DFT results

Q: What does r2SCAN meta-GGA give for Ni₃Sb (I4/mmm) (spin-unpolarized)?
A: The shear modulus is 56.4 GPa and the Young's modulus is 154 GPa.

Task: estimate the r2SCAN meta-GGA result for Eu₃B₂N₄ (Immm).
Answer: shear modulus 43 GPa and Young's modulus 108 GPa

Q: What does r2SCAN meta-GGA give for ScCu₄Be (P6̄m2)?
A: The shear modulus is 47 GPa and the Young's modulus is 126 GPa.

Q: What does r2SCAN meta-GGA give for CoB (Pnma)?
A: The shear modulus is 165 GPa and the Young's modulus is 424 GPa.

Task: estimate the r2SCAN+rVV10 result for Ba₃CaAu₂Bi₂ (P4₂/mcm).
Answer: shear modulus 19 GPa and Young's modulus 48 GPa

Task: estimate the DFT (PBE) result for PrB₂ (P6/mmm).
Answer: shear modulus 86 GPa and Young's modulus 212 GPa

Task: estimate the r2SCAN meta-GGA result for ScPtCd (Cmcm).
Answer: shear modulus 38.3 GPa and Young's modulus 103 GPa

Q: What does r2SCAN+U give for CoO₂H (R3̄m)?
A: The shear modulus is 79 GPa and the Young's modulus is 214 GPa.

Task: estimate the r2SCAN meta-GGA result for WOs4 (P21/m).
Answer: shear modulus 235 GPa and Young's modulus 591 GPa

Q: What does r2SCAN+rVV10 give for Cs₃AuPb₄ (Pmmn)?
A: The shear modulus is 7 GPa and the Young's modulus is 18 GPa.

Task: estimate the r2SCAN+rVV10 result for NaAu₃Tl₂As₂ (R3m).
Answer: shear modulus 10 GPa and Young's modulus 27 GPa

Q: What does r2SCAN meta-GGA give for Rh2FeSn (I4/mmm)?
A: The shear modulus is 84 GPa and the Young's modulus is 222 GPa.

Q: What does r2SCAN meta-GGA give for ZnSnF₆ (R3̄)?
A: The shear modulus is 28 GPa and the Young's modulus is 61 GPa.

Task: estimate the r2SCAN meta-GGA result for LaAuSn (Pnma).
Answer: shear modulus 34 GPa and Young's modulus 86 GPa

Q: What does r2SCAN meta-GGA give for Gd3LuAs4 (Pm-3m)?
A: The shear modulus is 57 GPa and the Young's modulus is 137 GPa.

Q: What does r2SCAN meta-GGA give for NaCaYF₆ (P312)?
A: The shear modulus is 25 GPa and the Young's modulus is 65 GPa.

Task: estimate the r2SCAN meta-GGA result for OsAsTe (P2₁/c) (spin-unpolarized).
Answer: shear modulus 104 GPa and Young's modulus 251 GPa

Q: What does DFT (PBE) give for PrCoGe (I4₁md)?
A: The shear modulus is 33.9 GPa and the Young's modulus is 91 GPa.

Q: What does r2SCAN meta-GGA give for Pt₂IrSi (C2/m) (spin-unpolarized)?
A: The shear modulus is 77 GPa and the Young's modulus is 210 GPa.

Task: estimate the r2SCAN+rVV10 result for K2NiC2 (P-3m1).
Answer: shear modulus 18 GPa and Young's modulus 48 GPa

Q: What does DFT (PBE) give for ε-FeSi (P213)?
A: The shear modulus is 142 GPa and the Young's modulus is 350 GPa.
In the lab, it shows a shear modulus of 116.5 GPa (ultrasonic interferometry with synchrotron X-rays) and a Young's modulus of 312 GPa (polycrystal, 273 K, flexural resonance).

Task: estimate the r2SCAN meta-GGA result for Gd₂MgAl₂ (P4/mbm).
Answer: shear modulus 32 GPa and Young's modulus 81 GPa

Task: estimate the r2SCAN meta-GGA result for TaVNi₂B₆ (Amm2).
Answer: shear modulus 159 GPa and Young's modulus 402 GPa

Q: What does r2SCAN+rVV10 give for Pb₂GeSiO₆ (R3)?
A: The shear modulus is 35 GPa and the Young's modulus is 85 GPa.

Task: estimate the r2SCAN meta-GGA result for Zr₄Al₂C₅ (P3̄m1).
Answer: shear modulus 145 GPa and Young's modulus 349 GPa

Q: What does r2SCAN meta-GGA give for A15 Nb₃Sb?
A: The shear modulus is 87 GPa and the Young's modulus is 225 GPa.

Q: What does r2SCAN+rVV10 give for CuAuIn₂Te₄ (P4̄2m)?
A: The shear modulus is 12.7 GPa and the Young's modulus is 33.4 GPa.

Q: What does r2SCAN meta-GGA give for Au₆In₂Ga (P6̄2m)?
A: The shear modulus is 7 GPa and the Young's modulus is 21 GPa.

Q: What does DFT (PBE) give for CaAuZn (Pnma)?
A: The shear modulus is 15.5 GPa and the Young's modulus is 43 GPa.

Q: What does r2SCAN meta-GGA give for CoPS (P21/c) (no spin)?
A: The shear modulus is 127 GPa and the Young's modulus is 299 GPa.

Q: What does r2SCAN meta-GGA give for Ca₃Os₂Ga₂Si₄ (Immm)?
A: The shear modulus is 58 GPa and the Young's modulus is 145 GPa.

Task: estimate the r2SCAN meta-GGA result for RhInSn (F-43m).
Answer: shear modulus 35 GPa and Young's modulus 94 GPa